When Ga4PtCa in Cmcm is calculated with r²SCAN, the V/N is 18.5 Å3/atom. When YRe2SiC in Pnma is calculated with r²SCAN, the V/N is 15.6 Å3/atom. We ran r²SCAN+U on GeVO5P in P21/c and found that its V/N is 11.7 Å3/atom. When 2H-TaSe2 in P63/mmc is calculated with optB86b-vdW, the V/N is 22.2 Å3/atom. Measurements on TaSe2 (P63/mmc) find a volume of 21.58 Å³/atom (diffraction). When rhombohedral LaOF is calculated with r²SCAN, the V/N is 15.9 Å3/atom. Measurements on LaOF (R-3m) find a volume of 15.96 Å³/atom (diffraction). We ran r²SCAN on Hg2Yb in P6/mmm and found that its V/N is 24.4 Å3/atom. Measurements on Hg2Yb (P-3m1) find a volume of 24.45 Å³/atom (diffraction). When Mn2ZnGa in P4/mmm is calculated with r²SCAN, the V/N is 14.2 Å3/atom. When Bi7Ta3O18 in P1 is calculated with r²SCAN+rVV10, the V/N is 14.3 Å3/atom. Experiment gives Bi7Ta3O18 (P1) a volume of 14.47 Å³/atom (293 K, diffraction). We ran GGA-PBEsol on Mg2TiIn4 in Cmmm and found that its V/N is 21.6 Å3/atom. When V3Mn2O8 in P31c is calculated with r²SCAN+U, the V/N is 11.1 Å3/atom. When Sr2CaGe2N2 in P21/m is calculated with r²SCAN, the V/N is 21.3 Å3/atom. We ran rev-vdW-DF2 on HgSbAs in R3m and found that its V/N is 29.6 Å3/atom. When ordered MgSn0.5Si0.5P2 in I-4 is calculated with HSE, the V/N is 22.8 Å3/atom. When Hf3LiS6 in P-3m1 is calculated with r²SCAN+rVV10, the V/N is 20.2 Å3/atom. When In3Te2 in R-3m is calculated with r²SCAN, the V/N is 31.0 Å3/atom. When Al2Te3 in Cc is calculated with r²SCAN, the V/N is 32.7 Å3/atom.